DFT results

## GeS, 2D form, lattice parameters set to GeSe values
rev-vdW-DF2 results
electron affinity: 3.7 eV

## AgPtRu2 (P3m1), at p = 12 GPa
r2SCAN results
D(E) averaged from about 0.4 eV below to about 0.4 eV above EF: 0.628 states/eV per atom

## BaO6PbSnZr (Pmmm)
PBE results
theoretical VBM–CBM gap: 3.1 eV

## AlLi3SrTe4 (P-43m)
PBE results
CBM effective mass: 0.31 m_0

## InGa3N4 (P3m1), -1.6% uniaxial strain along [0001]
HSE06@PBE results
theoretical VBM–CBM gap: 1.6 eV
experiment: In0.25Ga0.75N (alloy, wurtzite, P63mc): band gap = 2.71 eV (film, spectroscopic ellipsometry)

## HfO4Sn (I41/a), at p = 8 GPa
HSE06@PBE results
theoretical Eg (direct): 5.148 eV

## Sc4Fe2InAl (Pmmm)
PET-OMat-S (machine-learned potential) results
shear modulus (VRH average): 46.89 GPa
E_VRH: 119.4 GPa

## BiGe2Sb3Te8 (Cm)
LDA results
mean atomic volume: 29 Å³ per atom

## tetragonal BaTiO3 (P4mm), +1.5% biaxial strain in the (100) plane
SevenNet-0 (machine-learned potential) results
mean atomic volume: 14 Å³ per atom
experiment: unstrained BaTiO3 (P4mm): volume = 12.81 Å³/atom (298 K, diffraction)

## HfSi4TaTi2 (Pmmm), (001) in-plane biaxial strain of -1%
PBE results
mean atomic volume: 16 Å³ per atom

## TiSnSe4 (P2/m)
LDA results
mean atomic volume: 23 Å³ per atom

## rock-salt NaCl (Fm-3m), +2% uniaxial strain along [001], other dimensions held
GW (G0W0 from PBEsol) results
theoretical VBM–CBM gap: 7.9 eV
experiment: unstrained NaCl (Fm-3m): band gap = 8.6 eV (298 K)

## YGa2AlN4 (Pm), -1.6% biaxial strain in the (001) plane
PBEsol results
elastic strain energy: 5.491 meV per atom
half-trace of the in-plane stress tensor (compression negative): -4.165 GPa

## CuI, 2D form
GFN1-xTB (tight binding) results
in-plane ⟨Y2D⟩: 33.53 N/m

## tetragonal HfO2
PBE+U results
remark: doubtful
orientationally averaged effective hole mass (harmonic average): 1.232 m_0

## CoOTeZn (P3m1)
CHGNet 0.3.0 (machine-learned potential) results
remark: without LO-TO splitting
top zone-centre optical mode: 383 1/cm

## VSSe, sheet, +0.5% biaxial strain in its plane
PBE+U results
remark: doubtful
electron affinity: 6.3 eV

## O3-type CrNaO2
PBEsol results
remark: not the ground state
orientationally averaged effective hole mass (harmonic average): 3.924 m_0
maximum site-projected spin moment: 2.827 μB

## Sb2SeTe2, 2D form, in-plane εxx = εyy = +2.4%
LDA results
minimum optical phonon frequency ω_min at the Γ point (imaginary modes negative): 50.08 1/cm

## C3Hf2W2 (R-3m), +1.5% [0001] uniaxial strain, lateral dimensions fixed
PBE results
mean nearest-neighbour distance: 2.203 Å
distance from tungsten to the closest atom in its first coordination shell: 2.172 Å
longest W–neighbour distance in the first coordination sphere: 2.268 Å

## SeZn (P63mc)
PET-OMat-S (machine-learned potential) results
mean atomic volume: 24 Å³ per atom
experiment: SeZn (F-43m): volume = 22.55 Å³/atom (diffraction)

## BiLi2S4Y (C2/m)
PBEsol results
formation energy per atom: -1.3 eV per atom

## Hf2O10Zr3 (R-3m)
PET-MAD-S 1.6+D3(BJ) (machine-learned potential) results
mean atomic volume: 11 Å³ per atom

## MnS (R-3m), (0001) in-plane biaxial strain of +2.4%
PBEsol results
(0001) out-of-plane strain: -2.211 %